Simulation summary

PBEsol predicts that cubic CsRb3F4 (Pm-3m) has an average ε∞ of 2.220, a n_avg (long-wavelength limit, mean over directions) of 1.490 and a double refraction (ne − no) of 0.000.

PBEsol gives orthorhombic HfSnO4 (Cmmm) an average ε∞ of 4.522 and a n_avg (long-wavelength limit, mean over directions) of 2.127.

PBE predicts that triclinic Al3InGa2N6 (P1) has an average ε∞ of 5.492 and a n_avg (long-wavelength limit, mean over directions) of 2.344.

PBEsol gives Ag2Ga2SeS3 (C2) (remark: doubtful) an average ε∞ of 8.081 and a n_avg (long-wavelength limit, mean over directions) of 2.843.

PBEsol predicts that monoclinic LuScTi2O7 (C2) has an average ε∞ of 4.513 and a n_avg (long-wavelength limit, mean over directions) of 2.124.

PBEsol predicts that tetragonal Cd2SeS (P-4m2) (remark: doubtful) has an average ε∞ of 7.816 and a n_avg (long-wavelength limit, mean over directions) of 2.796. When Cd2SeS (alloy, P63mc) is measured, the refractive index is 2.35 (film, transmission).

PBEsol predicts that monoclinic ScAlN2 (Cm) has an average ε∞ of 6.010 and a n_avg (long-wavelength limit, mean over directions) of 2.451.

PBE+D3(BJ) predicts that tetragonal gold monochloride (I4_1/amd) has an average ε∞ of 5.547 and a n_avg (long-wavelength limit, mean over directions) of 2.355.

PBEsol gives rhombohedral Cs2SBr3I3 (R3m) (remark: doubtful) an average ε∞ of 6.136 and a n_avg (long-wavelength limit, mean over directions) of 2.477.

PBEsol predicts that tetragonal Hf2GeSiO8 (I-4) has an average ε∞ of 4.507, a n_avg (long-wavelength limit, mean over directions) of 2.123 and a double refraction (ne − no) of -0.040.

PBE gives calcite-type zinc carbonate an average ε∞ of 3.415, a n_avg (long-wavelength limit, mean over directions) of 1.848 and a double refraction (ne − no) of -0.255. Measurements on ZnCO3 (R-3c) find a refractive index of 1.7 and a size of the birefringence of 0.23 (smithsonite, at 589 nm).

PBEsol gives tetragonal Y2VPO8 (I-4m2) an average ε∞ of 3.845, a n_avg (long-wavelength limit, mean over directions) of 1.961 and a double refraction (ne − no) of 0.179.

PBEsol gives monoclinic OsRuP4 (P2_1/c) (remark: doubtful) an average ε∞ of 18.63 and a n_avg (long-wavelength limit, mean over directions) of 4.317.

PBEsol predicts that orthorhombic NaAgCl2 (Pmmn) has an average ε∞ of 3.709 and a n_avg (long-wavelength limit, mean over directions) of 1.926.

PBE gives cubic perovskite sodium zinc fluoride an average ε∞ of 2.217, a n_avg (long-wavelength limit, mean over directions) of 1.489 and a double refraction (ne − no) of 0.000. As measured, NaZnF3 (Pnma) has a refractive index of 1.44 (powder, at 589 nm, grain immersion in white light).

r2SCAN predicts that MgZnCdO3 (Cm) (remark: doubtful) has an average ε∞ of 4.262 and a n_avg (long-wavelength limit, mean over directions) of 2.064.